DFT results

compound, space group, system, method, remark, result, lab value
CoPd, "C2/m, #12", -1% biaxial strain parallel to (100), DFT-PBE, -, longest distance from Co to its first shell of neighbours 3.012 Å; strain normal to the (100) plane 0.768 %, -
Li2TaAsO6, "R3, #146", -, PET-OMat-S (machine-learned potential), -, bulk modulus 152 GPa, -
MnCoC2O6, R-3, -, HSE03, -, net moment 0.2 μB/atom, -
In5Al3N8, "C2/m, #12", -0.5% biaxial strain parallel to (010), SevenNet-l3i5 (machine-learned potential), -, "energy relative to the unstrained cell 0.669 meV/atom; mean in-plane stress, positive in tension -1.881 GPa", -
cubic PbTiO3, Pm-3m, -, GLLB-SC, -, hole mass (harmonic mean over directions) 0.509 m_e, -
Sr2Pt2Cd, "Immm, #71", strained +6.75% in shear between [100] and [010], DFT-PBE, -, density of states within about 0.2 eV of the Fermi level 0.443 states/eV per atom, -
TiV, "Pm-3m, #221", -, MS2, doubtful, volume 15 Å³/atom, -
LiGaSSe, -, sheet, DFT (LDA), doubtful: the cell's symmetry or starting geometry may have kept it from a lower structure, work function 6.6 eV, -
bcc tantalum metal, -, under 2 GPa, EAM (force field), -, volume 18 Å³/atom, Ta (Im-3m) at ambient pressure: volume = 18.06 Å³/atom (diffraction)
KNaNiF4, "Fmm2, #42", -, DFT-r2SCAN, -, largest spin moment on one atom 1.716 μB, -
TaWS2Se2, "P-6m2, #187", -, PBE+D3(BJ), -, energy of formation -0.9 eV/atom, -
Y4AlGaN6, Cm, -, LAK, doubtful, hole mass (harmonic mean over directions) 2.697 m_e, -
PtCoNiSi6, "I4mm, #107", under 6 GPa, SevenNet-0 (machine-learned potential), -, volume 13 Å³/atom, -
NbSTe, "R3m, #160", -, optB88-vdW, -, energy of formation -0.8 eV/atom, -
CdZn3S3Se, "Pm, #6", +0.5% biaxial strain parallel to (001), DFT-PBEsol, without LO-TO splitting, top optical phonon 327 cm-1, -
L12 Ni3Fe, "Pm-3m, #221", -, WC, -, theoretical band gap 0.0 eV, -
Bi2Sb2Se3Te3, "R3m, #160", +1% biaxial strain parallel to (0001), PBE+D3(BJ), -, theoretical band gap 0.2 eV, -
In3GaP4, "R3m, #160", -, DFT-PBEsol, -, volume 24 Å³/atom, -
LiHFePO5, P-1, no spin, DFT-PBEsol, doubtful: it includes the strain energy of another functional's geometry, energy relative to the ferromagnetic start 741.1 meV per Fe atom, -
TaVCN, "Pmm2, #25", [100] axis strained uniaxially by +1.5%, DFT-r2SCAN, -, longest distance from Ta to its first shell of neighbours 2.252 Å; mean transverse strain -0.238 %, -
Chevrel-phase LiMo6Se8, R-3, +3% uniaxial strain along [1-100], DFT-PBEsol, doubtful: the cell may not be fully relaxed, shortest distance from Li to its first shell of neighbours 2.508 Å; longest distance from Li to its first shell of neighbours 2.508 Å, -
Sc3AlN4, "C2/m, #12", -, DFT-r2SCAN, -, energy of formation -1.9 eV/atom, -
Pt5NiSi3, "Amm2, #38", -, DFT (LDA), -, density of states within about 0.2 eV of the Fermi level 0.216 states/eV per atom, -
HfZr4N5, "I4/m, #87", +2.4% biaxial strain parallel to (100), DFT-PBE, -, lattice constant c 4.696 Å; density 8.174 g/cm³; mean distance to the nearest neighbour 2.268 Å; shortest distance from N to its first shell of neighbours 2.241 Å; longest distance from N to its first shell of neighbours 2.366 Å; strain normal to the (100) plane -1.339 %, -